Simulation summary

HISS gives molybdenum diphosphide [C2/m, No. 12] a theoretical band gap of 0.00 eV. In the lab, MoP2 (orthorhombic Cmc21) shows a band gap of 0 eV (metallic, no gap). HISS gives CdSiN₂ [I4̄2d, No. 122] a theoretical band gap of 3.90 eV. HSE gives Mn3ZnC [Pm-3m] (+2.4% biaxial strain in the (110) plane) a theoretical band gap of 0.00 eV. HSE predicts that CaLa₂CuAl₃Ge₂ [Amm2, No. 38] has a theoretical band gap of 0.00 eV. GGA-PBEsol gives Nb₂RuMo₂ [I4/mmm, No. 139] a theoretical band gap of 0.00 eV. TPSS predicts that Ti2N [R-3m] (on the lattice of Mo2N) has a theoretical band gap of 0.00 eV. r2SCAN+rVV10 gives Mg₃Pd₆Ag₂Au [C2/m, No. 12] ((001) plane strained biaxially by +1.6%) a theoretical band gap of 0.00 eV. rev-vdW-DF2 gives Ta₄W₂Ru₃ [P3̄m1, No. 164] a theoretical band gap of 0.00 eV.